Simulation summary

We ran GGA-PBEsol on the (110) surface plane of nickel (6.2 Å thick film) and found that its magnetic moment is 0.72 μB per atom.
When cubic radium [Im3̄m] is calculated with GGA-PBEsol, the volume is 64.9 Å³ per atom. Experimentally, Ra (Im-3m) has a volume of 68.22 Å³/atom (diffraction).
When the (100) surface of rutile VO2 [P42/mnm] (6.8 Å film) is calculated with r²SCAN (remark: doubtful: it includes the strain energy of another functional's geometry), the surface energy is 0.85 J/m².
When monoclinic In₃Al₂GaZn₃O₁₂ [Cm] is calculated with PBE+D3 (remark: doubtful: it includes the strain energy of another functional's geometry), the formation energy is -1.95 eV per atom.
We ran GGA-PBE on the (0001) surface plane of rhombohedral InGaO₃ [R3̄] (14.3 Å thick film) and found that its electron affinity is 4.50 eV.
We ran GGA-PBE on an atomically thin sheet of Pt₂TeSSe₂ (remark: doubtful) and found that its ionization energy is 5.25 eV.
When tetragonal Sc₃AlN₄ [I4/mmm] is calculated with GGA-PBEsol, the lattice constant a is 4.410 Å, the lattice constant c is 8.705 Å, the density is 4.274 g/cm³, the mean distance to the nearest neighbour is 2.147 Å and the shortest distance between two atoms is 2.089 Å.
When the (110) surface plane of orthorhombic RuIrNiCu [Pmm2] (6.5 Å thick film) is calculated with PET-OMat-S (machine-learned potential), the surface energy is 2.03 J/m².
When triclinic In₂Ga₅As₇ [P1] is calculated with GGA-PBE, the lattice constant a is 4.155 Å, the lattice constant b is 7.204 Å and the lattice constant c is 12.50 Å.
We ran PBE0+D3(BJ)-ATM on a neutral Al vacancy (site 3 of 4) in InGaAl4N6 [Cm] (24-atom cell) (remark: doubtful: the moment doesn't fit the electron count, so bands are partly filled on this k-mesh) and found that its calculated widest gap near the Fermi level is 1.200 eV, its calculated gap between filled and empty levels is 0.000 eV, its net spin moment of the cell is 2 μB and its largest spin moment on one atom is 0.595 μB.
When the (100) surface plane of orthorhombic Ga₃Al₂PSb₄ [Imm2] (6.4 Å thick film) is calculated with GGA-PBE (remark: doubtful: it includes the strain energy of another functional's geometry), the surface energy is 0.54 J/m².
When Si substituting for N (site 1 of 3) in Al4N3P [Pm] (under +1.5% of biaxial strain in the (001) plane (on the ordered crystal's own axes), 1 in 12) is calculated with HSEsol (remark: doubtful), the net spin moment of the cell is 0.500 μB and the largest spin moment on one atom is 0.089 μB.
We ran PBEsol+D3(BJ) on the (001) surface plane of cubic tin diselenide [Fd3̄m] (5.5 Å thick film) (remark: doubtful: it includes the strain energy of another functional's geometry) and found that its surface energy is 0.60 J/m².
We ran r²SCAN+rVV10 on monoclinic Zr₂TiSe₆ [C2/m] and found that its calculated band gap is 0.23 eV.
When a Cl_Br center in orthorhombic Te₆O₁₁Br₂ [Cmcm] (1/4 substitution) is calculated with HSE06+D3(BJ)-ATM, the calculated widest gap near the Fermi level is 3.696 eV and the calculated gap between filled and empty levels is 3.696 eV.
When the (11-20) surface of hexagonal-diamond Ge [P63/mmc] (8.1 Å film, hydrogen-capped) is calculated with SCAN (remark: doubtful: it includes the strain energy of another functional's geometry), the surface energy relative to the bulk and H2 molecules is 0.373 J/m².
When monoclinic Be₃ZnSTeSe₂ [Cm] is calculated with r²SCAN+rVV10, the formation energy is -0.81 eV per atom.
When the (001) surface of LaNbO4 [I41/a] (8.8 Å film) is calculated with GGA-PBE, the ionization energy is 6.91 eV.
We ran PBE+D3(BJ) on a Baᵢ (q = 0) center in rhombohedral Ba₃SrSi₈ [R32] (24-site supercell, all Δμ = 0 relative to the elemental phases) (remark: doubtful: it includes the strain energy of another functional's geometry) and found that its formation energy is 3.68 eV.
We ran GGA-PBEsol on the (112̄0) surface plane of rhombohedral Ga₃Al₂As₃Sb₂ [R3m] (8.3 Å thick film) and found that its surface energy is 0.60 J/m².
We ran GGA-PBE on Cr substituting for Mo in HfZrMo4 [F-43m] (25% Cr) and found that its lattice constant a is 7.479 Å, its mean distance from the doped site to its 6 nearest neighbours is 2.628 Å and its change in volume per atom is -4.381 %.
We ran GFN1-xTB (tight binding) on monoclinic Be₆Te₅Se [Cm] and found that its volume is 20.7 Å³ per atom.
We ran r²SCAN on the (100) surface plane of tetragonal CaMn₂Ge₂ [I4/mmm] (7.9 Å thick film) (remark: doubtful: it includes the strain energy of another functional's geometry) and found that its surface energy is 1.37 J/m².
When orthorhombic K₂AgSb [Cmcm] is calculated with SCAN (remark: doubtful: it includes the strain energy of another functional's geometry), the formation energy is -0.47 eV per atom.